Simulation summary

| Compound | Symmetry | Theory | Maximum local magnetic moment [μ_B] | Saturation magnetization [T] | Energetic preference for ferromagnetism over the lowest-lying alternative ordering [meV per magnetic atom] | observed |
|---|---|---|---|---|---|---|
| monoclinic CrLiO6Si2 | C2/c, #15 | DFT-r2SCAN | 2.38 | 0.00 | -3 | CrLiO6Si2 (P21/c): ordered moment 2.06 μB (for Cr, by neutron diffraction) |